Simulation summary

| Compound | Symmetry | System | measured | Functional | Remark | Result |
|---|---|---|---|---|---|---|
| InI | Cmcm, #63 | P = 6 GPa | InI (Cmcm) at ambient pressure: volume = 37.35 Å³/atom (diffraction) | r2SCAN meta-GGA | - | volume 30.7 Å³/atom |
| Ti₂TaC₂Si | P6̄m2, #187 | - | - | GGA-PBEsol | - | density of states within about 0.4 eV of the Fermi level 0.365 states/eV per atom |
| Ti₂BiNaO₆ | Cmm2, #35 | P = 4 GPa | - | r2SCAN meta-GGA | doubtful: it includes the strain energy of another functional's geometry | enthalpy relative to the P4mm structure 0.140 meV/atom |
| NaBiO3 | R3c | - | - | DFT-LDA | - | shear modulus (Hill average) 53.71 GPa; Young's modulus (Hill average) 137.2 GPa; elastic constant C11 181.9 GPa; elastic constant C12 68.84 GPa; elastic constant C13 71.96 GPa |
| NiCrP₈ | P3̄1c, #163 | - | - | GGA-PBE | - | net magnetic moment 0.00 μB/atom |
| ZnMgGe₂O₆ | R3, #146 | -0.8% axial strain in the [112̄0] direction | - | PBE+D3(BJ) | - | energy relative to the unstrained cell 0.566 meV/atom; uniaxial stress, positive in tension -2.137 GPa |
| WO₃ | Pm3̄m, #221 | - | WO3 (P21/c): bulk modulus = 27 GPa | GGA-PBE | - | bulk modulus 244 GPa |
| Zn₄CdMgO₆ | P3m1, #156 | - | - | GGA-PBEsol | - | hole mass (harmonic mean over directions) 0.614 m_e |